DFT-PBEsol run on AlB2-type TaB2 finished: e-ph resistivity at 300 K (I ∥ ab) = 9.556 μΩ·cm, phonon-limited electrical resistivity ρ_c at 300 K = 9.450 μΩ·cm, λ_e-ph = 0.865, electron mean free path at 300 K = 6.614 nm; vs measured: resistivity 14 μΩ cm, resistivity 37 μΩ cm (hexagonal)
DFT-PBE run on MgCu2-type ScAl2 finished: cell volume per atom = 18.2 Å^3/atom
DFT-PBE run on NbC (P63/mmc) finished: electronic density of states near the Fermi level (within about 0.2 eV) = 0.485 states/eV per atom
GW (G0W0@PBE) run on zinc-blende BP (F-43m), at a pressure of 12 GPa finished: calculated energy band gap = 1.86 eV; vs measured: BP (zinc blende, F-43m) at ambient pressure: band gap 2.02 eV (single crystal, 298 K, indirect, photo-emf at Au contact)
DFT-PBEsol run on zinc-blende GaAs (F-43m), at a pressure of 8 GPa finished: cell volume per atom = 20.7 Å^3/atom; vs measured: GaAs (F-43m) at ambient pressure: volume 22.59 Å³/atom (diffraction)
RPBE run on C15 HfMo2 finished: cell volume per atom = 18.5 Å^3/atom; vs measured: volume 17.97 Å³/atom (diffraction)
DFT-PBEsol run on TiNbMoAl (F-43m) finished: formation energy from the elements = -0.23 eV/atom
DFT-PBEsol run on calcite (CaCO3) finished: directional harmonic mean hole mass ⟨1/m_h*⟩⁻¹ = 2.452 m0, modulus of rigidity (Hill average) = 32.59 GPa, aggregate Young's modulus Y (VRH) = 86.24 GPa, c11 = 156.8 GPa, c12 = 64.80 GPa, c13 = 59.79 GPa; vs measured: shear modulus 32 GPa (calcite, 298 K, polycrystalline average), Young's modulus 84.3 GPa (calcite), C11 144.5 GPa (calcite, single crystal, 298 K), C12 57.1 GPa (calcite, single crystal, 298 K), C13 53.4 GPa (calcite, single crystal, 298 K)
DFT-r2SCAN run on beta-SrCN2 finished: calculated energy band gap = 3.55 eV
PET-MAD-S 1.6 (machine-learned potential) run on rhombohedral ordered Hf0.5Ti0.5N (R3m) finished: lowest Γ-point phonon frequency excluding acoustic modes (imaginary reported as negative) = 136.6 1/cm
MACE-MPA-0+D3(BJ) (machine-learned potential) run on zinc-blende HgSe (F-43m), at a pressure of 6 GPa finished: cell volume per atom = 26.8 Å^3/atom; vs measured: HgSe (F-43m) at ambient pressure: volume 28.07 Å³/atom (diffraction)
DFT-r2SCAN run on trigonal HfWC (P3m1) finished: Θ_D (elastic) = 406.7 K
PBE+D3 run on trigonal In2GaN3 (P-3m1) finished: cell volume per atom = 11.7 Å^3/atom
DFT-r2SCAN run on cubic NbFeSb (F-43m) (remark: without LO-TO splitting) finished: top zone-centre optical mode = 266 1/cm
PW91 run on C15 ZrV2 (Fd-3m) finished: calculated energy band gap = 0.00 eV; vs measured: band gap 0 eV (a metal, no gap)
DFT-PBEsol run on tetragonal ordered Mg0.5Hg0.5S (P-4m2), +2% equibiaxial strain in (001) finished: lattice constant a = 4.195 Å, lattice parameter c = 5.470 Å, ρ = 4.985 g/cm3, nearest-neighbor distance averaged over all atoms = 2.481 Å, shortest Hg–neighbor distance in the first coordination shell = 2.554 Å, largest Hg–ligand distance in the first coordination shell = 2.554 Å
revTPSS run on InAlN2 (P3m1) finished: cell volume per atom = 13.1 Å^3/atom
DFT-PBEsol run on antifluorite Li2Se (Fm-3m), +2% [111] uniaxial strain finished: lowest Γ-point phonon frequency excluding acoustic modes (imaginary reported as negative) = 264.5 1/cm, average κ_L at 300 K = 9.314 W/m·K, phonon thermal conductivity κ_ph in the plane normal to c at 300 K = 9.340 W/m·K, c-axis κ_lat at 300 K = 9.260 W/m·K, mean κ_lat of the monoisotopic crystal at T = 300 K = 10.03 W/m·K
Vashishta (force field) run on zinc-blende InP (F-43m), at 2 GPa finished: cell volume per atom = 24.6 Å^3/atom; vs measured: InP (F-43m) at ambient pressure: volume 25.27 Å³/atom (diffraction)
MACE-MPA-0 (machine-learned potential) run on hexagonal Nb2WCN2 (P-6m2) finished: modulus of rigidity (Hill average) = 110.0 GPa, aggregate Young's modulus Y (VRH) = 294.1 GPa, c11 = 445.3 GPa, c12 = 206.7 GPa, c13 = 212.8 GPa, c33 = 567.8 GPa
DFT-PBEsol run on trigonal InAlPAs (P3m1), -1.2% equibiaxial strain in (0001) (remark: without LO-TO splitting) finished: top zone-centre optical mode = 411 1/cm
DFT-PBEsol run on trigonal ordered Hg0.5Zn0.5S (P3m1) finished: cell volume per atom = 22.2 Å^3/atom
DFT-PBEsol run on zinc-blende SiGe (F-43m), -0.8% biaxial strain in the (001) plane finished: cell volume per atom = 21.2 Å^3/atom
DFT-r2SCAN run on trigonal CsAu3Te2 (P-3m1) finished: cell volume per atom = 35.8 Å^3/atom